Simulation summary

We ran r²SCAN on Ba2CN2I2 (010) [C2/m] (11.9 Å thick) (remark: doubtful: the cells may differ in a second way, such as a distortion that only some of them made, so their differences needn't come from the stated change) and found that its surface energy is 0.28 J/m2.
When the (11-20) surface of RuPt [P-6m2] (8.2 Å film) is calculated with LDA, the work function is 5.33 eV.
We ran r²SCAN on A15 V3Ge [Pm-3n] and found that its volume is 13.3 Å³/atom. Experimentally, it has a volume of 13.65 Å³/atom (diffraction).
We ran MACE-MPA-0+D3(BJ) (machine-learned potential) on Sn3S4Se2 [R3] and found that its energy of formation is -0.50 eV/atom.
We ran r²SCAN+rVV10 on a neutral interstitial H atom in BiPd3Ca2 [R-3m] (supercell size: 24 atoms, reference: pure elements) and found that its defect formation energy is -0.19 eV.
When a (001) film of LaRuIn4 (about 15 Å thick (on the ordered crystal's own axes), with Sn for the outermost In) is calculated with vdW-DF-cx, the density of states within about 0.2 eV of the Fermi level is 0.440 states/eV per atom.
When substitutional Ge on the O site in O1-NiO2 [P-3m1] (site fraction 1/18) is calculated with OFR2, the calculated widest gap near the Fermi level is 0.429 eV and the calculated gap between filled and empty levels is 0.429 eV.
When Zn2Ca2SrSi2 (11-20) [R-3m] (6.3 Å thick) is calculated with HSE12s, the work function is 3.48 eV.
We ran HSE06 on TiRb2Br4I2 (010) [C2/m] (11.2 Å thick) and found that its electron affinity is 4.33 eV.
We ran MS2 on Sn5Si3C4Ge4 [Cm] (remark: doubtful: it includes the strain energy of another functional's geometry) and found that its energy of mixing from Si2CGe and Sn2CGe in the Pmc21 structure is -39.39 meV/atom.
When Al2Ga5InP2As6 [Fmm2] is calculated with PET-OMat-S (machine-learned potential), the shear modulus (Hill average) is 37.66 GPa, the Young's modulus (Hill average) is 94.15 GPa, the highest zone-centre vibration of the computed cell is 393.0 cm⁻¹, the energy of mixing from In3AlPAs3 and Ga3AlPAs3 in the Pmm2 structure is 6.936 meV/atom, the Poisson's ratio (Hill average) is 0.250 and the Vickers hardness (empirical estimate) is 5.687 GPa.
We ran r²SCAN on substitutional As on the O site (site 1 of 5) in triclinic CaGe2O5 (site fraction 1/20) and found that its calculated widest gap near the Fermi level is 1.060 eV and its calculated gap between filled and empty levels is 1.060 eV.
When a neutral P monovacancy (site 2 of 3) in In6NP3As2 [Cm] (cell size N_atoms = 36) is calculated with LDA, the calculated gap between filled and empty levels is 0.000 eV.
When SnPb4Se5 (100) [C2/m] (18.6 Å thick) is calculated with MACE-MPA-0 (machine-learned potential), the surface energy is 0.27 J/m2.
We ran PBEsol+DMFT on Ni2Fe2ZrHf11 [Amm2] and found that its largest lasting moment of a d shell in the paramagnet is 0.382 μB, its largest instantaneous moment of a d shell is 1.714 μB and its mass enhancement of the quasiparticles is 1.156.
We ran PBEsol on substitutional Se on the S site (2-fold site) in KAsS3 [P1] (site fraction 1/18) and found that its substitution energy is 0.15 eV.